Computed values

[MACE-MPA-0 (machine-learned potential)] SnPb3SSe3 (I4mm): V/N = 29.2 Å³ per atom
[rev-vdW-DF2] CdGa2SiO6 (P-6m2), on the lattice of ZnGa2SiO6: mean density of states in a window of roughly ±0.2 eV centred on EF = 0.075 states/eV per atom
[rVV10] Ir3Ge (Pm-3m), on the lattice of Ni3Ge: second-order elastic constant C44 = 375.1 GPa, νH = 0.350, polycrystalline longitudinal elastic wave velocity vl = 6.989 km/s, vt (polycrystal) = 3.356 km/s, θD from elastic constants = 495.4 K
[SG4] Ca8Pt (Fm-3m), on the lattice of Ca8Co (remark: doubtful): mean density of states in a window of roughly ±0.2 eV centred on EF = 0.933 states/eV per atom
[HSE06+D3] Ti4SnS10 (C2/m), +3.6% biaxial strain in the (001) plane: longest Ti bond length in the first coordination shell = 2.507 Å, strain along the (001) plane normal = -2.189 %
[PBEsol] B4MgMn2Mo (Pmmm, No. 47): θD from elastic constants = 753.4 K
[rVV10] C16H10HgN4O2 (P-1), at 1 GPa (remark: doubtful): orientationally averaged effective hole mass (harmonic average) = 1.454 m_e
[r²SCAN+rVV10] Se8VW3 (Pmm2, No. 25), (010) in-plane biaxial strain of -1%: mean density of states in a window of roughly ±0.4 eV centred on EF = 0.285 states/eV per atom
[PET-OMat-S (machine-learned potential)] B6Bi3PSb2 (P3m1, No. 156): minimum optical phonon frequency ω_min at the Γ point (imaginary modes negative) = 42.29 1/cm
[r²SCAN+rVV10] GeSeTe (P-3m1, No. 164): density ρ = 6.025 g/cm^3, mean nearest-neighbour (NN) spacing = 2.672 Å, a-axis lattice constant = 3.707 Å, unit cell dimension c = 25.87 Å, average distance from the Ge site to its 6 nearest neighbors = 2.691 Å; vs experiment: GeSeTe (β): density 5.2 g/cm³ (phase obtained by shock compression)
[HSE06] Br2PdS6 (P-1, No. 2), uniaxial strain ∥ [001]: +1% (remark: doubtful: the pseudopotential, basis or grid may have caused an error): calculated lowest direct band-gap energy E_dir = 1.968 eV
[HSE06] C4CoFeMn2 (I-4, No. 82): mean density of states in a window of roughly ±0.2 eV centred on EF = 0.247 states/eV per atom, spin polarization near the Fermi level = 20.01 %, largest local spin magnetic moment μ_spin = 2.880 μ_B
[r²SCAN-L] Ag3AsO4 (P-43n, No. 218), (001) in-plane biaxial strain of -3%: mean density of states in a window of roughly ±0.4 eV centred on EF = 0.268 states/eV per atom
[r2SCAN] CoFeSi (Pnma, No. 62), pressurized to 2.5 GPa: mean density of states in a window of roughly ±0.4 eV centred on EF = 0.633 states/eV per atom, spin polarization near the Fermi level = -44.24 %, largest local spin magnetic moment μ_spin = 2.579 μ_B
[r2SCAN] α-CTa2, (11-20) in-plane biaxial strain of +3% (remark: doubtful): average Fermi velocity = 4.285 10⁵ m/s
[rVV10] C4F6I2Te (C2/c, No. 15): V/N = 20.5 Å³ per atom
[PBEsol] OSbSe (I4/mmm, No. 139): formation energy = -0.74 eV atom⁻¹
[PBEsol+SOC] FePdPt2Ni4 (P-4m2), at 12 GPa: calculated band-gap energy = 0.00 eV
[r²SCAN+D3(BJ)] S8TaV2W (Pmm2, No. 25), FM ordering: formation energy = -1.10 eV atom⁻¹
[PBEsol+DMFT] AsCrIr5 (P4/mmm, No. 123): calculated band-gap energy = 0.00 eV
[PBEsol] IrSn8 (P-62m, No. 189): bulk elastic modulus = 58 GPa
[r2SCAN] Ni2Pd3RuSi3 (Amm2, No. 38): V/N = 13.0 Å³ per atom
[MS2] CsIF6 (R-3m): V/N = 20.5 Å³ per atom
[HSE06] CCoFe2Lu (P4/mmm, No. 123): V/N = 13.4 Å³ per atom
[r2SCAN] Al2As5In4Sb (P3m1, No. 156): bulk elastic modulus = 59 GPa
[LDA] CdMnS2 (Cm, No. 8), (100) in-plane biaxial strain of -1%: largest local spin magnetic moment μ_spin = 4.242 μ_B
[SevenNet-0 (machine-learned potential)] F3Ge3O4Sb (R3, No. 146) (remark: doubtful: it includes the strain energy of another functional's geometry): formation energy = -1.55 eV atom⁻¹
[PET-MAD-S 1.6 (machine-learned potential)] HgIn4Pd (R-3m, No. 166): V/N = 24.0 Å³ per atom
[r2SCAN] Cd2MgTe7Zn4 (R3m, No. 160), (0001) in-plane biaxial strain of +0.75%: orientationally averaged effective hole mass (harmonic average) = 0.310 m_e, E_strain = 0.832 meV per atom, ⟨σ∥⟩ (tension positive) = 0.625 GPa
[PBE0] antifluorite Cl6K2Sn, uniaxial strain ∥ [110]: -2.25%: calculated lowest direct band-gap energy E_dir = 4.418 eV
[PBEsol] FePt7Si2 (I4/mmm, No. 139): formation energy = -0.51 eV atom⁻¹
[r²SCAN+rVV10] C10H12N2 (P21/c, No. 14), pressurized to 2 GPa: V/N = 7.5 Å³ per atom; vs experiment: C10H12N2 (P21/c) at ambient pressure: volume 9.28 Å³/atom (298 K, diffraction)